First-principles data

LiTi2Al5 intermetallic (P4/mmm); DFT (PBE); volume 15.6 Å³/atom
CaCuBeSi2 (calcium copper beryllium silicide) (I-4m2); r2SCAN+rVV10; volume 15.4 Å³/atom
Sr3Ca2SnS6 (strontium calcium tin sulfide) (P1); DFT (r2SCAN); volume 25.8 Å³/atom
LiTlIn (P4mm); DFT (r2SCAN); volume 22.9 Å³/atom
Nb2CBr2 (R-3m); r2SCAN+rVV10; volume 18.7 Å³/atom
Bi2CdO4 (bismuth cadmium oxide) (C2/m); r2SCAN+D4; volume 16.4 Å³/atom; vs experiment: Bi2CdO4 (I41/amd): volume = 17.49 Å³/atom (293 K, diffraction)
Pd3AuTl2Se (palladium gold thallium selenide) (P4/nmm); r2SCAN+rVV10; volume 19.6 Å³/atom
Na2O2 (sodium oxide) (P42/mnm); r2SCAN+rVV10; volume 15.6 Å³/atom; vs experiment: Na2O2 (P-62m): volume = 12.40 Å³/atom (diffraction)